We ran PBEsol on stannite copper cadmium tin selenide and found that its ΔE_f is -0.34 eV per atom. We ran r2SCAN0 on VMoO5 (vanadyl molybdate) (space group P4/n, tetragonal) and found that its spin moment per V atom is 0.70 μB. When it is measured, the ordered moment is 0.41 μB (for V, 2 K, neutron powder diffraction). When cubic barium stannate is calculated with revPBE, the longitudinal wave velocity v_l is 5.90 km/s, the speed of sound (shear) is 3.52 km/s and the characteristic Debye temperature Θ is 472 K. When BaSnO3 (Pm-3m) is measured, the longitudinal speed of sound is 6373 m/s (cubic, ceramic, about 95% dense, ultrasonic pulse-echo), the transverse speed of sound is 3.81 km/s (at 95% of the theoretical density, at room temperature, by ultrasonic pulse-echo, on a sintered polycrystal) and the Debye temperature is 522 K (cubic, ceramic, from elastic constants). When ilmenite-type nickel titanate is calculated with revTPSS, the cell volume per atom is 10.0 A^3/atom. Measurements on it find a volume of 10.08 Å³/atom (diffraction). We ran vdW-DF-cx on PbF2 (lead fluoride) (space group Fm-3m, cubic) (remark: without LO-TO splitting) and found that its highest Γ-point phonon frequency is 250 cm-1. Experimentally, PbF2 (Fm-3m) has a highest zone-centre phonon of 257 cm⁻¹ (300 K, Raman scattering). We ran optB88-vdW on Co2B (dicobalt boride) (space group I4/mcm, tetragonal) and found that its net spin moment is 0.66 μB per atom. When Co2B (I4/mcm) is measured, the net moment is 0.54 μB/atom (at a low temperature, by magnetometry, on a single crystal). We ran r2SCAN+rVV10 on orthorhombic perovskite sodium magnesium fluoride and found that its cell volume per atom is 11.0 A^3/atom. In the lab, NaMgF3 (Pnma) shows a volume of 11.16 Å³/atom (75 K, diffraction). When K2NiF4-type Ba2S4Zr (at the r2SCAN+rVV10 geometry) is calculated with mTASK, the calculated minimum vertical gap between the valence and conduction bands is 1.59 eV.